Calculated properties

chalcopyrite zinc silicon arsenide by r²SCANh -> calculated energy band gap 1.9 eV; vs experimental value: band gap 1.74 eV (experimental pseudodirect gap quoted from Landolt-Börnstein)
α-CsCl in Pm-3m by BLYP -> C33 29.0 GPa, C44 2.7 GPa, C66 2.7 GPa; vs experimental value: C44 8 GPa (single crystal, 293 K, ultrasonic)
B2 cesium iodide by B3LYP -> V/N 54 Å³/atom; vs experimental value: volume 47.62 Å³/atom (diffraction)
beta-gallium(III) selenide in Cc by B3LYP -> calculated minimum direct band gap 2.16 eV; vs experimental value: band gap 1.98 eV (β, 300 K, electrical)
Os2RbO6 in Fd-3m by PBE -> Os spin moment 0.00 μB
alpha-TeO2 in P41212 by vdW-DF2 -> V/N 17 Å³/atom; vs experimental value: volume 14.70 Å³/atom (diffraction)
BaLiB9O15 in R-3c by HSEsol -> V/N 11 Å³/atom; vs experimental value: volume 11.37 Å³/atom (293 K, diffraction)
SrHI3O9 in P21/c by revPBE (remark: it relaxed far from the starting structure) -> a-axis lattice constant 7.453 angstrom, b 17.117 angstrom, c lattice constant 7.749 angstrom, unit-cell angle β 91.82 °
cubic nickel oxide by revPBE+D3 (remark: D3 may have made this false) -> a-axis lattice constant 4.178 angstrom; vs experimental value: a = 4.19 Å (cF8)
sulvanite (VCu3S4), on the r2SCAN structure by r²SCAN0 -> calculated energy band gap 2.9 eV; vs experimental value: band gap 1.3 eV (infrared absorption edge)
orthorhombic strontium plumbate by BLYP -> V/N 16 Å³/atom; vs experimental value: volume 14.54 Å³/atom (diffraction)
rock-salt KBr in Fm-3m, on the r2SCAN+rVV10 structure by PBEsol (remark: on the structure from r²SCAN+rVV10) -> ε∞ 2.62; vs experimental value: electronic permittivity 2.34